Crystal; Space group; expt.; Functional; Average volume per atom [A^3/atom]
KNaSr3Ir8Si8; P4/nmm; -; r2SCAN+rVV10; 18.7
Nb2Mo2MnBeAlSi; Fmmm; -; DFT (r2SCAN); 14.4
Ir3Ga3Ge4; Im-3m; -; DFT (r2SCAN); 16.6
La3BiN; Cmcm; -; r2SCAN+rVV10; 28.9
LiAl7As6Se2; Pmc21; -; r2SCAN+rVV10; 22.8
Ba2Ac2Si2O9; P2_1/c; -; DFT (r2SCAN); 17.4
Ba4Cu7Sc2AlO6; I4/mmm; -; DFT (r2SCAN); 16.7
InVI3; Cmcm; -; r2SCAN+U; 35.1
Tl2TiO5; Pnma; -; HSE06+D3; 12.4
In19P14Te7; P31m; -; r2SCAN+rVV10; 28.4
Hf3TiSi4O16; P-4m2; -; DFT (r2SCAN); 10.5
KMn5Ge3; P4/mmm; -; DFT (r2SCAN); 18.4
rock salt ThGe; -; volume = 27.45 Å³/atom (diffraction); DFT-PBEsol; 27.2
CuAl3PN5; C222_1; -; r2SCAN+rVV10; 10.0
Ba23Sr6CuO30; P1; -; PBE0; 20.2
Ag37Bi2; C2/m; -; DFT (r2SCAN); 18.1
ThPa3V5Si3O28; P1; -; DFT (r2SCAN); 18.8
SrLaMgTaO6; P2_1; -; DFT (r2SCAN); 12.7
Zr8Co7Bi8; F-43m; -; BEEF-vdW; 21.1
Ga4O5F2; C2/m; -; r2SCAN+rVV10; 10.6
K3BaTcSb3F24; Pmm2; -; DFT (r2SCAN); 16.6
Nb7S2; I4/mmm; -; r2SCAN+D4; 17.4
Ag24(AsO4)7(PO4); P-4; -; hybrid DFT (HSE06); 15.5
NbSeS; P-3m1; -; r2SCAN+rVV10; 21.0
Zn3BeTe4; R3m; -; r2SCAN+rVV10; 26.7
Be6BCl3F12; R3m; -; DFT (r2SCAN); 14.2
Sc2Zr3N6; C2/m; -; DFT (r2SCAN); 12.8
InS; I4/mmm; InS (Pnnm): volume = 23.29 Å³/atom (diffraction); DFT (r2SCAN); 22.3
LaFe3; Cmcm; -; DFT (r2SCAN); 18.1
Ca4PtO6; R-3c; volume = 12.87 Å³/atom (296 K, diffraction); DFT (r2SCAN); 12.8
CsCd4Al5Te12; P1; -; HSE06+D3; 32.0
LuCuMg3S5; Cmcm; -; DFT (r2SCAN); 18.0